[rMGGAC] Mg2CdZnSe4 [Cm], +0.8% biaxial strain in the (001) plane: calculated band gap Eg = 2.95 eV
[HSE06] ScGaAlN3 [I4mm], +1.6% uniaxial strain along [001]: calculated band gap Eg = 1.99 eV
[rev-vdW-DF2] CaYS2 [R-3m]: calculated band gap Eg = 0.00 eV
[HSE12s] BaCuAl2 [R-3m], on the lattice of BaPtAl2: calculated band gap Eg = 0.00 eV
[GW (G0W0@r2SCAN)] ordered Mg0.5Cd0.5S0.5Se0.5 [P3m1], +1% biaxial strain in the (0001) plane: calculated band gap Eg = 2.56 eV
[HSE06] LaFeF6 [Fm-3m], +1.6% biaxial strain in the (110) plane: calculated band gap Eg = 5.18 eV
[DD-r2SCANH] LaYO2BrI [Imm2]: calculated band gap Eg = 5.56 eV
[HSE06] LiAgAl2S4 [I-4], on the lattice of LiAgAl2Se4: calculated band gap Eg = 3.33 eV
[WC] HfMoPt4 [Pmmm]: calculated band gap Eg = 0.00 eV
[HSEsol] ZrSn2N4 [R3m]: calculated band gap Eg = 1.95 eV
[DD-RSH-CAM] ordered Al0.75In0.25OCl [Fmm2]: calculated band gap Eg = 7.57 eV
[HSE06] In [R-3m]: calculated band gap Eg = 0.00 eV; vs experiment: In (I4/mmm): band gap 0 eV (a metal, no gap)